- In<sub>4</sub>ZnP<sub>4</sub>S (R3m): HSE06+D3 calculated lowest direct bandgap 1.49 eV, calculated fundamental gap including spin–orbit effects 1.44 eV, crystal density 4.75 g/cm^3, ΔE vs. competing phases 39 meV per atom
- NbAgO<sub>3</sub> (R3c): HSE06 calculated lowest direct bandgap 3.77 eV, calculated fundamental gap including spin–orbit effects 3.62 eV, crystal density 6.72 g/cm^3, ΔE vs. competing phases 42 meV per atom [experiment: NbAgO3 (Pbcm): optical gap = 2.8 eV (roughly, at an unstated temperature, by optical absorption, on a polycrystal); NbAgO3 (perovskite type): density = 6.782 g/cm³ (X-ray cell volume); NbAgO3 (perovskite): band gap = 2.8 eV]
- MgNa<sub>2</sub>GeO<sub>4</sub> (Pc): HSE06 calculated lowest direct bandgap 5.27 eV
- MnZr7(P2O7)8 (P-1): PBE0 calculated lowest direct bandgap 4.27 eV, crystal density 3.00 g/cm^3, ΔE vs. competing phases 17 meV per atom
- RuSi<sub>2</sub> (Cmce): HSE06 calculated lowest direct bandgap 1.14 eV, calculated fundamental gap including spin–orbit effects 1.12 eV
- GaLa<sub>3</sub>O<sub>6</sub> (Cmc2<sub>1</sub>): HSE06 calculated lowest direct bandgap 5.65 eV
- Al<sub>5</sub>Sb<sub>3</sub>Te<sub>3</sub> (Cm): HSE06 calculated lowest direct bandgap 1.80 eV, calculated fundamental gap including spin–orbit effects 1.56 eV
- Cr<sub>2</sub>MgF<sub>12</sub> (P-1): HSE06 calculated lowest direct bandgap 2.84 eV
- GeTe (Pnma): HSE06 calculated lowest direct bandgap 0.82 eV
- ZrSrO<sub>3</sub> (Pnma): r2SCAN0 calculated lowest direct bandgap 6.54 eV, crystal density 5.50 g/cm^3, ΔE vs. competing phases -40 meV per atom [experiment: density = 5.48 g/cm³]
- orthorhombic InLiS<sub>2</sub>: r²SCAN calculated lowest direct bandgap 2.76 eV [experiment: band gap = 3.57 eV (orthorhombic, direct)]
- BaYCuSe3 (Cmcm): HSE06 calculated lowest direct bandgap 2.12 eV, crystal density 5.61 g/cm^3, ΔE vs. competing phases -55 meV per atom
- MgP<sub>2</sub> (P4<sub>3</sub>2<sub>1</sub>2): HSE06 calculated lowest direct bandgap 2.23 eV
- CdCu<sub>2</sub>SiS<sub>4</sub> (I-42m): HSE06 calculated lowest direct bandgap 2.33 eV, calculated fundamental gap including spin–orbit effects 2.31 eV [experiment: CdCu2SiS4 (Pmn21): optical gap = 2.52 eV (at an unstated temperature, by diffuse reflectance spectroscopy); CdCu2SiS4 (wurtz-stannite, Pmn21): band gap = 2.45 eV (300 K, indirect)]
- GaAlO3 (Pna21): HSE06 calculated lowest direct bandgap 5.48 eV, crystal density 5.01 g/cm^3, ΔE vs. competing phases 30 meV per atom [experiment: GaAlO3 (alloy, R-3c): band gap = 6.45 eV (film, XPS energy-loss onset)]
- ZnSr<sub>2</sub>P<sub>2</sub> (Cmc2<sub>1</sub>): HSEsol calculated lowest direct bandgap 1.55 eV, calculated fundamental gap including spin–orbit effects 1.46 eV, crystal density 4.09 g/cm^3, ΔE vs. competing phases -56 meV per atom
- CuBS2 (I-42d): HSE06+D3 calculated lowest direct bandgap 2.65 eV, crystal density 4.20 g/cm^3, ΔE vs. competing phases -93 meV per atom [experiment: optical gap = 3.61 eV (at an unstated temperature, by diffuse reflectance, on a powder)]
- InSbO<sub>4</sub> (P2<sub>1</sub>/c), nonmagnetic calculation: r²SCAN calculated lowest direct bandgap 1.68 eV
- Ag<sub>24</sub>TeS<sub>7</sub>F<sub>8</sub> (R3): HSE06 calculated lowest direct bandgap 0.87 eV
- VCs<sub>4</sub>Cl<sub>6</sub> (R-3c): HSE06 calculated lowest direct bandgap 3.86 eV
- AlSr<sub>3</sub>Sb<sub>3</sub> (Cmce): HSE06 calculated lowest direct bandgap 1.03 eV, calculated fundamental gap including spin–orbit effects 0.83 eV [experiment: band gap = 0.7 eV]
- CaLi<sub>2</sub>O<sub>2</sub> (P-3m1): HSE06 calculated lowest direct bandgap 6.65 eV
- Cs<sub>2</sub>ZnTe<sub>2</sub> (Ibam): HSE06 calculated lowest direct bandgap 2.98 eV, calculated fundamental gap including spin–orbit effects 2.70 eV
- CdAlSbTe (Pmn21): HSE06 calculated lowest direct bandgap 1.73 eV, calculated fundamental gap including spin–orbit effects 1.51 eV
- Sc<sub>2</sub>S<sub>5</sub>O<sub>13</sub> (P-1): HSE06 calculated lowest direct bandgap 3.34 eV
- In<sub>2</sub>SbP (I-42d): HSE06 calculated lowest direct bandgap 0.70 eV, calculated fundamental gap including spin–orbit effects 0.58 eV, crystal density 5.30 g/cm^3, ΔE vs. competing phases 27 meV per atom
- In<sub>2</sub>MgGeN<sub>4</sub> (I-42m): HSE06 calculated lowest direct bandgap 1.99 eV, calculated fundamental gap including spin–orbit effects 1.98 eV, crystal density 5.88 g/cm^3, ΔE vs. competing phases 79 meV per atom
- PdCuKS<sub>5</sub> (P2<sub>1</sub>/m): HSE06 calculated lowest direct bandgap 2.08 eV
- AuK<sub>2</sub>Sb (Cmcm): HSE06 calculated lowest direct bandgap 1.59 eV, calculated fundamental gap including spin–orbit effects 1.38 eV
- trechmannite (AgAsS<sub>2</sub>): HSE06 calculated lowest direct bandgap 2.48 eV [experiment: AgAsS2 (phase not stated): smallest direct gap = 2.14 eV (293 K, photoconductivity spectral maximum)]
- ZnCd<sub>2</sub>Hg<sub>2</sub>Te<sub>5</sub> (C2): r2SCAN+rVV10 calculated lowest direct bandgap 0.58 eV
- Bi<sub>2</sub>SrO<sub>6</sub> (P-31m): HSEsol calculated lowest direct bandgap 3.15 eV, crystal density 7.16 g/cm^3, ΔE vs. competing phases 26 meV per atom